compound & space group & case & functional & computed VBM–CBM gap [eV] & measured \\
\hline
ordered Sn0.3Ge0.5Si0.2O2 & P2, no. 3 & - & HSE & 3.89 & - \\
Y3InN2 & P63/mmc, no. 194 & - & rev-vdW-DF2 & 0.00 & - \\
ThVO4Br & Cmcm, no. 63 & start: r²SCAN & GW (G₀W₀@r2SCAN) & 4.06 & - \\
ordered OsGe0.5Si0.5 & P21, no. 4 & - & HSE & 0.97 & - \\
GaSiTe & R-3m & - & HSE06 with spin-orbit coupling & 1.00 & - \\
GaSiCN & P3m1, no. 156 & - & G0W0 with spin-orbit coupling & 4.39 & - \\
Ti3Ir2PtBe6 & Immm, no. 71 & - & r²SCAN & 0.00 & - \\
ordered CaIn0.5Ga0.5 & Fm-3m, no. 225 & - & GGA-PBEsol & 0.00 & - \\
BiIrSe3 & Pnma, no. 62 & - & HSE & 0.95 & - \\
Rb2BiTaO6 & Fm-3m, no. 225 & - & HSE & 1.96 & - \\
BeTa2O6 & P42/mnm, no. 136 & - & DD-r2SCANH with spin-orbit coupling & 4.76 & - \\
ordered GeSe0.5S0.5 & R3m, no. 160 & - & HSE & 0.43 & GeSe0.5S0.5 (alloy, Pnma): band gap 1.28 eV (optical absorption) \\
NaSiN & R3m, no. 160 & - & HSE06+D3 & 2.30 & - \\
LiSr6Ga6TaO18 & R-3, no. 148 & start: r²SCAN & GW (G₀W₀@r2SCAN) & 6.12 & - \\
ordered Cs1.5K0.5NaYOF5 & Immm, no. 71 & - & HSE & 5.23 & - \\
PaTa2B3O12 & Fddd & - & HSE & 4.80 & - \\